{"formula": "L10 AuCu", "sg": "P4/mmm, no. 123", "xc": "DFT-LDA", "remark": "without LO-TO splitting", "highest optical phonon frequency at Γ [1/cm]": 211}
{"formula": "cubic SrHfO3", "sg": "Pm-3m, no. 221", "xc": "GGA-PBEsol", "remark": "without LO-TO splitting", "highest optical phonon frequency at Γ [1/cm]": 597}
{"formula": "GeSnC2", "sg": "P-6m2, no. 187", "xc": "rev-vdW-DF2", "remark": "without LO-TO splitting", "highest optical phonon frequency at Γ [1/cm]": 849}
{"formula": "W3TaFe8", "sg": "P3m1, no. 156", "xc": "SevenNet-0 (machine-learned potential)", "remark": "without LO-TO splitting", "highest optical phonon frequency at Γ [1/cm]": 390}
{"formula": "Sn2PbSiO8", "sg": "C2, no. 5", "xc": "MACE-MPA-0+D3(BJ) (machine-learned potential)", "remark": "without LO-TO splitting", "highest optical phonon frequency at Γ [1/cm]": 858}
{"formula": "CaPI", "sg": "Fmmm, no. 69", "xc": "PET-OMat-S (machine-learned potential)", "remark": "without LO-TO splitting", "highest optical phonon frequency at Γ [1/cm]": 544}
{"formula": "Ta4Ti2N3", "sg": "C2/m, no. 12", "xc": "MACE-MPA-0 (machine-learned potential)", "remark": "without LO-TO splitting", "highest optical phonon frequency at Γ [1/cm]": 572}
{"formula": "Ge2PBr", "case": "2D sheet, +1% biaxial strain in its plane", "xc": "MACE-MPA-0 (machine-learned potential)", "remark": "without LO-TO splitting", "highest optical phonon frequency at Γ [1/cm]": 352}
{"formula": "In2PAs", "sg": "P-4m2, no. 115", "case": "+2.25% uniaxial strain along [001]", "xc": "r2SCAN meta-GGA", "remark": "without LO-TO splitting", "highest optical phonon frequency at Γ [1/cm]": 298}
{"formula": "wurtzite MgO", "sg": "P63mc, no. 186", "case": "on the lattice of ZnO", "expt.": "unstrained MgO (rocksalt, Fm-3m): highest zone-centre phonon 396 cm⁻¹ (single crystal, 300 K, infrared spectroscopic ellipsometry)", "xc": "PET-OMat-S (machine-learned potential)", "remark": "without LO-TO splitting", "highest optical phonon frequency at Γ [1/cm]": 510}
{"formula": "PtNiCuAl3", "sg": "P3m1, no. 156", "xc": "MACE-MPA-0 (machine-learned potential)", "remark": "without LO-TO splitting", "highest optical phonon frequency at Γ [1/cm]": 316}
{"formula": "V2MnCoAs2", "sg": "R3m", "case": "-1.5% biaxial strain in the (11-20) plane", "xc": "GGA-PBE", "remark": "without LO-TO splitting", "highest optical phonon frequency at Γ [1/cm]": 342}
{"formula": "LiYNCl", "sg": "R3m, no. 160", "xc": "PET-OMat-S+D3(BJ) (machine-learned potential)", "remark": "without LO-TO splitting", "highest optical phonon frequency at Γ [1/cm]": 452}
{"formula": "VS2", "case": "sheet", "xc": "r2SCAN meta-GGA", "remark": "without LO-TO splitting", "highest optical phonon frequency at Γ [1/cm]": 445}
{"formula": "wurtzite AlAs", "sg": "P63mc", "case": "on the lattice of GaAs", "expt.": "unstrained AlAs (zinc blende, F-43m): highest zone-centre phonon 363 cm⁻¹ (Raman)", "xc": "GFN1-xTB (tight binding)", "remark": "without LO-TO splitting", "highest optical phonon frequency at Γ [1/cm]": 294}
{"formula": "SiO2", "sg": "Pna21, no. 33", "case": "+1.6% uniaxial strain along [001]", "expt.": "unstrained SiO2 (rutile (stishovite), P42/mnm): highest zone-centre phonon 967 cm⁻¹ (Raman scattering)", "xc": "GGA-PBEsol", "remark": "without LO-TO splitting", "highest optical phonon frequency at Γ [1/cm]": 1181}
{"formula": "SnGeSi4", "sg": "P3m1, no. 156", "case": "+1.5% uniaxial strain along [1-100]", "xc": "r2SCAN meta-GGA", "remark": "without LO-TO splitting", "highest optical phonon frequency at Γ [1/cm]": 474}
{"formula": "MoPt2-type WPt2", "xc": "GGA-PBEsol", "remark": "without LO-TO splitting", "highest optical phonon frequency at Γ [1/cm]": 190}
{"formula": "Pb4GeCSn2", "sg": "Pm, no. 6", "xc": "GGA-PBEsol", "remark": "without LO-TO splitting", "highest optical phonon frequency at Γ [1/cm]": 537}
{"formula": "MoSeTe", "case": "2D sheet, -1.2% biaxial strain in its plane", "xc": "MACE-MPA-0 (machine-learned potential)", "remark": "without LO-TO splitting", "highest optical phonon frequency at Γ [1/cm]": 308}
{"formula": "CdZnHg2Te4", "sg": "P-42m", "case": "+3% uniaxial strain along [001], other dimensions held", "xc": "DFT-LDA", "remark": "without LO-TO splitting", "highest optical phonon frequency at Γ [1/cm]": 164}
{"formula": "Sr2TiCoO6", "sg": "P4/mmm", "xc": "CHGNet 0.3.0 (machine-learned potential)", "remark": "without LO-TO splitting", "highest optical phonon frequency at Γ [1/cm]": 604}
{"formula": "half-Heusler TaFeSb", "sg": "F-43m, no. 216", "xc": "GGA-PBEsol", "remark": "without LO-TO splitting", "highest optical phonon frequency at Γ [1/cm]": 278}
{"formula": "ThTiB4", "sg": "Cmmm, no. 65", "xc": "GGA-PBEsol", "remark": "without LO-TO splitting", "highest optical phonon frequency at Γ [1/cm]": 851}
{"formula": "NaYAsBr", "sg": "R3m, no. 160", "xc": "DFT-LDA", "remark": "without LO-TO splitting", "highest optical phonon frequency at Γ [1/cm]": 211}
{"formula": "AuCu3Sn4", "sg": "P2/m, no. 10", "xc": "MACE-MPA-0 (machine-learned potential)", "remark": "without LO-TO splitting", "highest optical phonon frequency at Γ [1/cm]": 205}
{"formula": "Na2TaNbO6", "sg": "R3, no. 146", "xc": "SevenNet-0 (machine-learned potential)", "remark": "without LO-TO splitting", "highest optical phonon frequency at Γ [1/cm]": 899}
{"formula": "α-Ti", "case": "+0.5% uniaxial strain along [1-100]", "xc": "GGA-PBE", "remark": "without LO-TO splitting", "highest optical phonon frequency at Γ [1/cm]": 179}
{"formula": "Cs2AgSbCl6 double perovskite", "sg": "Fm-3m", "expt.": "highest zone-centre phonon 288 cm⁻¹ (powder, Raman)", "xc": "GGA-PBEsol", "remark": "without LO-TO splitting", "highest optical phonon frequency at Γ [1/cm]": 269}
{"formula": "Fe3CoPt3", "sg": "Cm, no. 8", "xc": "EAM (force field)", "remark": "without LO-TO splitting", "highest optical phonon frequency at Γ [1/cm]": 258}
{"formula": "SnGeO4", "sg": "P2/c, no. 13", "case": "-2.4% biaxial strain in the (100) plane", "xc": "GGA-PBEsol", "remark": "without LO-TO splitting", "highest optical phonon frequency at Γ [1/cm]": 779}
{"formula": "β-PtO2", "case": "+2.4% biaxial strain in the (001) plane, other dimensions held", "expt.": "unstrained PtO2 (α, P-3m1): highest zone-centre phonon 560 cm⁻¹ (Eg, highest of Raman-active modes only, Raman scattering)", "xc": "GGA-PBE", "remark": "without LO-TO splitting", "highest optical phonon frequency at Γ [1/cm]": 617}